Calculations on Co₃Pt₄Cu₅ (space group P3m1, trigonal) with PBEsol+DMFT yield a max. long-lived d moment (PM state) of 1.330 μ_B, a max. d-shell μ_inst of 1.808 μ_B and a m*/m_band of 2.401.

Calculations on pyrite-type ZnO₂ with RS-DDH (remark: doubtful: the k-points may have missed a band edge, or a crossing of bands) yield a theoretical electronic band gap of 5.2 eV. As measured, ZnO2 (Pa-3) has a band gap of 4.5 eV (nanostructure, optical measurement).

Calculations on Hf₂ZrSn₂Se₁₀ (space group P3̄m1, trigonal) (biaxial ε_∥ = +2%, (0001) plane) with PET-MAD-S 1.6+D3(BJ) (machine-learned potential) yield an E_strain of 8.264 meV per atom and a mean in-plane stress σ_∥ (positive = tensile) of 2.480 GPa.

With TM, we obtain for MgSnZnSe₃ (space group P3m1, trigonal) (remark: doubtful: the cell isn't fully relaxed) a formation energy per atom of -0.7 eV atom⁻¹.

Calculations on YGe₂TaO₈ (space group I4̄m2, tetragonal) with GGA-PBEsol yield a mean atomic volume of 12 Å3/atom.

With GGA-PBEsol, we obtain for CoRh (space group Pnma) a mean atomic volume of 12 Å3/atom.

Calculations on Fe₇Ni₂ (space group P3̄m1, trigonal) with PBEsol+DMFT yield a max. long-lived d moment (PM state) of 1.993 μ_B and a max. d-shell μ_inst of 2.455 μ_B.

Calculations on ilmenite-type MgSnO₃ (space group R3̄, rhombohedral) with rigid-ion Morse (force field) yield a bulk modulus K of 150 GPa.

Calculations on NbCo₂B₄ (space group Immm, orthorhombic) with HISS yield a theoretical electronic band gap of 0.0 eV.

Calculations on PuSi2 (space group P6/mmm) with GGA-PBEsol (remark: not the ground state) yield a density of states within about 0.2 eV of the Fermi energy of 2.379 states/eV per atom, an average v_F of 1.266 10⁵ m/s, a spin polarization P close to the Fermi level of 71.71 % and a largest atomic spin magnetic moment of 4.786 μ_B.

With v2-sregTM, we obtain for LaBiS (space group P4/nmm, tetragonal) (biaxial ε_∥ = -2.4%, (001) plane) (remark: doubtful: the k-mesh, or the interpolation on it, may be too coarse) a density of states within about 0.2 eV of the Fermi energy of 0.106 states/eV per atom.

With MACE-MPA-0 (machine-learned potential), we obtain for BaZrPd2Sb2 (space group P-3m1) (+1.5% biaxial strain in the (0001) plane) a mean atomic volume of 26 Å3/atom.

Calculations on BaPdSe₃ (space group P6₃/mmc, hexagonal) with r²SCAN yield a density of states within about 0.2 eV of the Fermi energy of 0.202 states/eV per atom.

With r²SCAN, we obtain for Hg4SSe3 (space group Amm2) a volumetric mass density of 7.731 g/cm^3, a mean distance to the closest neighbouring atom of 2.626 Å, a length of lattice vector a of 4.331 Å, a lattice parameter b of 8.669 Å, a c lattice constant of 12.26 Å and a Hg-site bond length averaged over the 4 nearest neighbours of 2.654 Å.

With HSE06+BSE, we obtain for AgGaS2 (space group R3m) a median energy of optical transitions of 5.063 eV.

With PET-OMat-S (machine-learned potential), we obtain for Na₆CdSn₂ (space group C2/m, monoclinic) (under 6 GPa) a mean atomic volume of 23 Å3/atom.

With TASK, we obtain for SrZrWO₆ (space group P312, trigonal) (remark: doubtful) a hole eff. mass (directional harmonic avg.) of 3.200 m_e.

Calculations on Pb4SnS3Se2 (space group I4/mmm) (+3.6% biaxial strain in the (110) plane) with GGA-PBEsol yield a mean atomic volume of 28 Å3/atom.

Calculations on Ti₅Ru₃ (space group Im3̄m, cubic) with HSE12s (remark: without LO-TO splitting) yield a highest phonon wavenumber at q = 0 (without LO–TO splitting) of 340 cm^-1.

With HSE, we obtain for AlGaB₄ (space group Fddd, orthorhombic) (remark: doubtful: it includes the strain energy of another functional's geometry) a relative energy E_rel (reference: Immm ordering) of 3.330 meV per atom.

Calculations on Hg₃Zn₃Se₄Te₂ (space group Cm, monoclinic) (biaxial ε_∥ = -0.8%, (100) plane) with r²SCAN yield an E_strain of 0.806 meV per atom and a mean in-plane stress σ_∥ (positive = tensile) of -0.556 GPa.

Calculations on TiW₂TaCo₈ (space group P3m1, trigonal) with EAM (force field) yield a bulk modulus K of 198 GPa.

With r²SCAN, we obtain for MoWIr6Ge8 (space group R3) (at 12 GPa) a length of lattice vector a of 6.863 Å, a c lattice constant of 16.89 Å, a volumetric mass density of 14.57 g/cm^3, a mean distance to the closest neighbouring atom of 2.458 Å, a minimum first-shell distance around Ir of 2.449 Å and a longest Ir–X distance (X = first-shell neighbor) of 2.498 Å.

Calculations on MgTiPt₄Ga₂ (space group Amm2, orthorhombic) with GGA-PBEsol yield a density of states within about 0.2 eV of the Fermi energy of 0.464 states/eV per atom.